First-principles data

r2SCAN predicts that SrNi4Sn12 (Im-3) has a volume per atom of 23.0 A^3/atom.
r2SCAN+U+rVV10 predicts that Cs2I6Mn (Fm-3m) has a volume per atom of 40.3 A^3/atom.
r2SCAN+U predicts that ZnIn2CrO6 (P1) has a volume per atom of 11.3 A^3/atom.
r2SCAN gives NbNi4Zn3 (R-3m) a volume per atom of 12.3 A^3/atom.
r2SCAN+U gives F8Fe2Pb (I-42m) a volume per atom of 13.5 A^3/atom.
r2SCAN gives FeZn5 (Cm) a volume per atom of 13.5 A^3/atom.
r2SCAN+rVV10 predicts that Al(HPO4)(H2PO4)·4H2O (P2_1) has a volume per atom of 8.2 A^3/atom.
r2SCAN predicts that Ir4LiZr3 (I4/mmm) has a volume per atom of 16.6 A^3/atom.
r2SCAN gives Si2Ta (I4/mmm) a volume per atom of 14.5 A^3/atom. In experiments on Si2Ta (P6422), the volume is 14.47 Å³/atom (diffraction).
r2SCAN predicts that Ag2Au4Ca3 (C2/m) has a volume per atom of 22.7 A^3/atom.
r2SCAN predicts that Y2Pt3Zn5 (Cmc21) has a volume per atom of 17.8 A^3/atom.
r2SCAN predicts that Ag5Ca3F12 (P-62m) has a volume per atom of 14.4 A^3/atom.